- tetragonal Sr$_2$MgWO$_6$, under uniaxial strain of -0.8% in the [001] direction: GGA-PBEsol conduction-band effective mass 1.14 m_0
- LiBS$_2$ (R3m), under an applied pressure of 8 GPa: PW91 conduction-band effective mass 0.44 m_0
- Sr$_2$SiN$_2$Cl$_2$ (C2/m): r2SCAN+rVV10 conduction-band effective mass 0.46 m_0
- Sc2InGaO6 (R3), +1.5% biaxial strain in the (0001) plane: SCAN conduction-band effective mass 0.42 m_0
- NaCl-type AgCl, under uniaxial strain of +1.5% in the [110] direction: rSCAN conduction-band effective mass 0.28 m_0; vs observed: unstrained AgCl (Fm-3m): electron mass = 0.302 m_e
- Al$_3$P$_2$As (P3m1): PBEsol+D3 conduction-band effective mass 0.32 m_0
- KInP2S7 (C2), -1.5% biaxial strain in the (010) plane: GGA-PBEsol conduction-band effective mass 1.26 m_0
- ZrPtS$_4$ (P2/m): PBE+D3(BJ) conduction-band effective mass 0.42 m_0